DFT results

HSE predicts that 2H-molybdenum diselenide has a volume of 23 Å³/atom.
r²SCAN+rVV10 predicts that cesium antimony iodide (Cs3Sb2I9) (P-3m1) has a volume of 45 Å³/atom. When it is measured, the volume is 46.04 Å³/atom (diffraction).
BLYP predicts that bcc rubidium has a volume of 95 Å³/atom. Experiment gives Rb (Im-3m) a volume of 88.56 Å³/atom (90 K, diffraction).
revTPSS gives iron trigallide (FeGa3) (P4_2/mnm) a volume of 15 Å³/atom. In the lab, it shows a volume of 16.12 Å³/atom (diffraction).
MS2 gives CrSb2 (Pnnm) a volume of 22 Å³/atom. In experiments on CrSb2 (Pnnm), the volume is 22.59 Å³/atom (diffraction).
MS2 gives YNiAl2 (Cmcm) a volume of 18 Å³/atom.
r²SCAN+rVV10 predicts that Ag2VI3O11 (Pbca) has a volume of 14 Å³/atom.
vdW-DF2 gives YNiSi3 (Cmmm) a volume of 18 Å³/atom. In experiments on YNiSi3 (Amm2), the volume is 16.59 Å³/atom (diffraction).
r²SCAN0 predicts that rock-salt vanadium nitride has a volume of 9 Å³/atom. In experiments on VN (Fm-3m), the volume is 8.77 Å³/atom (diffraction).
PBE0 gives zinc telluride (ZnTe) a volume of 29 Å³/atom. When it is measured, the volume is 28.08 Å³/atom (diffraction).
HSE predicts that Li2BeF4 (R-3) has a volume of 11 Å³/atom. In the lab, Li2BeF4 (R-3) shows a volume of 10.82 Å³/atom (diffraction).
revPBE predicts that Bi3FeMo2O12 (C2/c) has a volume of 15 Å³/atom.